DFT results

Mo<sub>2</sub>Ru<sub>3</sub>Ni (P-6m2, #187), shear strain of +6.75% between the [11-20] and [1-100] directions by GAM => net moment 0.14 μB per atom
Co<sub>8</sub>Sn (I4/mmm, #139) by r2SCAN => net moment 1.56 μB per atom
Ni<sub>2</sub>PdO<sub>4</sub> (Cmmm, #65) by HISS => net moment 0.00 μB per atom
Mn<sub>2</sub>CoAl (F-43m, #216), +1.5% equibiaxial strain in (110) by r2SCAN+rVV10 (remark: doubtful: the run may have ended in a false, metastable or unconverged electronic or spin state) => net moment 2.00 μB per atom [expt.: unstrained Mn2CoAl (inverse Heusler, F-43m): saturation moment per atom = 0.5 μB]
TiPdTe4 (P-3m1), on the lattice of PtPdTe4 by r2SCAN => net moment 0.07 μB per atom
Ba3Ti2S6 (I4/mmm), -1% biaxial strain in the (001) plane by HSE06 (remark: doubtful: the run may have ended in a false, metastable or unconverged electronic or spin state) => net moment 0.06 μB per atom
BaEu<sub>5</sub>Ca<sub>2</sub>Mg<sub>4</sub> (I4/mmm, #139) by PBEsol => net moment 3.10 μB per atom
VAu<sub>4</sub> (C2/m, #12) by LDA => net moment 0.00 μB per atom [expt.: VAu4 (phase not stated): saturation moment per atom = 0.166 μB (4.2 K, at 44 kOe, ordered by annealing under compression)]
M'-type GdTaO<sub>4</sub>, -1% equibiaxial strain in (001) by TASK => net moment 1.17 μB per atom [expt.: unstrained GdTaO4 (C2/c): saturation moment per atom = 1.147 μB (powder, saturating magnetisation at 2 K and 9 T)]
MnIrRhSn (Pmmm, #47), fixed MnCoIrSn cell by PBEsol => net moment 1.02 μB per atom
CuSiO<sub>3</sub> (Pmma, #51), uniaxial [010] strain of -1.5% by rMS-RPBEl (remark: not the ground state) => net moment 0.20 μB per atom
LiTlMoF<sub>6</sub> (P312, #149) by PBEsol+SOC => net moment 0.22 μB per atom
Sc<sub>2</sub>TiGaO (P4/mmm, #123) by HSE06 => net moment 0.32 μB per atom
Heusler FeCo<sub>2</sub>Sn (Fm-3m, #225) by LDA => net moment 1.22 μB per atom [expt.: FeCo2Sn (Fm-3m): saturation moment per atom = 1.295 μB (film, 5 K, magnetometry)]
WCo<sub>2</sub>Cu (I4/mmm, #139), fixed WRh<sub>2</sub>Cu cell by HISS => net moment 0.85 μB per atom
Co<sub>2</sub>PtNi (I4/mmm, #139) by HSE06 => net moment 1.36 μB per atom
LaCoNiAs<sub>2</sub> (I-4m2, #119), uniaxial [001] strain of -1% by PBEsol+SOC => net moment 0.11 μB per atom
Fe6Co3SiGe2 (C2/m) by r2SCAN+rVV10 => net moment 1.74 μB per atom
CrFeF<sub>6</sub> (R-3, #148) by HISS (remark: not the ground state) => net moment 1.00 μB per atom
Cr<sub>2</sub>MoCo (Fm-3m, #225) by PBEsol (remark: doubtful: a reported test of magnetic order or of stability may not show what is said of it) => net moment 0.74 μB per atom
Co4AgRuAl4 (P2/m) by r2SCAN => net moment 0.72 μB per atom
rutile VO2 (P42/mnm) by LAK => net moment 0.33 μB per atom
FeCu<sub>4</sub>In (F-43m, #216) by GAM (remark: not the ground state) => net moment 0.56 μB per atom
La<sub>2</sub>InFeO<sub>6</sub> (R-3, #148) by HISS (remark: not the ground state) => net moment 0.50 μB per atom
L12 CrPt<sub>3</sub> (Pm-3m, #221) by WC => net moment 0.67 μB per atom [expt.: saturation moment per atom = 0.63 μB (spontaneous magnetization)]
TiMnRu2 (P4/mmm) by HSE06 => net moment 0.85 μB per atom
SrCaFe<sub>4</sub>Ge<sub>4</sub> (Cmmm, #65) by PBEsol+SOC => net moment 0.76 μB per atom
PtPd<sub>3</sub>Mn<sub>4</sub> (I4/mmm, #139), -3.6% [100] uniaxial strain, lateral dimensions fixed by PBEsol => net moment 0.00 μB per atom
monoclinic wolframite-type CuWO<sub>4</sub> by PBEsol (remark: not the ground state) => net moment 0.17 μB per atom
CoNi5 (P-62m), on the lattice of CoPd5 by LDA => net moment 0.88 μB per atom
L10-ordered IrMn, uniaxial [001] strain of +1.5% by LDA => net moment 0.00 μB per atom
TiCu (Pmmm, #47), fixed TiIr cell by HSE06 => net moment 0.62 μB per atom